formula	symmetry	system	method	remark	ω_max(Γ) [cm^-1]	experimental value
V4Cr2N3	C2	on the lattice of Nb2V4N3	PET-OMat-S (machine-learned potential)	without LO-TO splitting	563	-
Cu2 In1 Ni1	I-4m2	-	HISS	without LO-TO splitting	223	-
Ru2 Si1	P-62m	same cell size and shape as Co2Si	DFT (PBEsol)	without LO-TO splitting	662	-
alpha-Sn	Fd-3m	-1% biaxial strain in the (110) plane	hybrid DFT (HSE06)	without LO-TO splitting	199	Sn (alpha (diamond cubic), Fd-3m): highest zone-centre phonon = 196.7 cm⁻¹ (film, 300 K, Raman mapping)
Ag1 Li1 Se6 Ta2	R3	-	DFT (PBEsol)	without LO-TO splitting	298	-
Mg1 O3 Zn2	P31m	-	DFT (PBEsol)	without LO-TO splitting	550	-
Al1 B2 In1 P4	Pmm2	under 7.5 GPa pressure	PET-OMat-S (machine-learned potential)	without LO-TO splitting	679	-
Cu2 Ga1 Y2	Cmmm	-	DFT (PBEsol)	without LO-TO splitting	212	-
Cd3 Se4 Sn1	I-42m	uniaxial [100] strain of +1%	DFT (PBEsol)	without LO-TO splitting	176	-
TiTaV2Ge2	P4mm	-	SevenNet-0 (machine-learned potential)	without LO-TO splitting	277	-
Ge1 Ir1 La1	P-6m2	-	DFT (PBEsol)	without LO-TO splitting	222	-
Ag1 Cd2 In1 S4	I-42m	-	DFT (r2SCAN)	without LO-TO splitting	313	-
Ba2 Cu1 F1 O2	R-3m	biaxial ε∥ = +2%, (0001) plane	DFT (r2SCAN)	without LO-TO splitting	636	-
Cd1 S3 Zn2	Cc	-	DFT (r2SCAN)	without LO-TO splitting	328	-
Sn2 Ti1	I4/mcm	-	hybrid DFT (HSE06)	without LO-TO splitting	293	-
La2PdSi3	Pmm2	+1% biaxial strain in the (001) plane	DFT (PBEsol)	without LO-TO splitting	405	-
Mn2 Ta1	I4/mmm	-	vdW-DF-cx	without LO-TO splitting	296	-
K1 Lu1 S2	R-3m	same cell size and shape as KInS2	PET-OMAD-S (machine-learned potential)	without LO-TO splitting	241	unstrained K1 Lu1 S2 (R-3m): highest zone-centre phonon = 287 cm⁻¹ (single crystal, 300 K, Raman)
Cr1 Ta4 W1	P4/mmm	-	DFT (r2SCAN)	without LO-TO splitting	237	-
F6 In1 La1	Fm-3m	biaxial ε∥ = +1%, (001) plane	vdW-DF3-opt1	without LO-TO splitting	566	-
W2MoS6	Cm	+2.4% biaxial strain in the (001) plane, other dimensions held	rVV10	without LO-TO splitting	419	-
Ga2 P1 Sb1	R3m	-	DFT (r2SCAN)	without LO-TO splitting	357	-
Gd1 Ge2 Mg1 Pt1	I-4m2	-	SevenNet-l3i5 (machine-learned potential)	without LO-TO splitting	265	-
MnP-type NiGe	-	under biaxial strain of -3% in the (001) plane, other dimensions fixed	MACE-MPA-0 (machine-learned potential)	without LO-TO splitting	289	-
Ba1 Br6 Cs2 Mn1	P-3m1	same cell size and shape as Cs2SrMnBr6	PET-OMat-S (machine-learned potential)	without LO-TO splitting	177	-
wurtzite SiC	-	biaxial ε∥ = -1.5%, (11-20) plane	DFT (r2SCAN)	without LO-TO splitting	880	unstrained SiC (3-layer polytype, F-43m): highest zone-centre phonon = 795 cm⁻¹ (Raman)
stibnite (Sb2S3)	-	-	r²SCAN+D3(BJ)	without LO-TO splitting	345	-
Mg1 O1	-	uniaxial [110] strain of +1.6%	DFT (PBEsol)	without LO-TO splitting	405	unstrained Mg1 O1 (rocksalt, Fm-3m): highest zone-centre phonon = 401 cm⁻¹ (powder, IR absorption)
γ-MoC	P-6m2	+2% biaxial strain in the (0001) plane	hybrid DFT (HSE06)	without LO-TO splitting	596	-
Nb4Ni	Fmmm	-	DFT (PBEsol)	without LO-TO splitting	248	-
Na4RaP2	R-3m	-	DFT (PBEsol)	without LO-TO splitting	238	-
Ag3 Ba1 Ga1	I4mm	-	DFT (PBEsol)	without LO-TO splitting	177	-